Experiment gives TiSe2 (P-3m1) a volume of 21.80 Å³/atom (diffraction). Calculations on 1T-titanium(IV) selenide with B3LYP (remark: it relaxed far from the starting structure) yield a volume of 34 Å3/atom.
Calculations on rocksalt vanadium(II) oxide with PBE (remark: in its own antiferromagnetic order) yield a net magnetization of 0.0 μ_B/atom.
Calculations on triclinic MnCu6La4S10 (P-1) with BEEF-vdW yield a site-resolved spin magnetic moment of Mn of 4.26 μ_B.
With r2SCAN-L, we obtain for orthorhombic thallium tetrathiophosphate (Pnma) an enthalpy of formation of -0.5 eV/atom.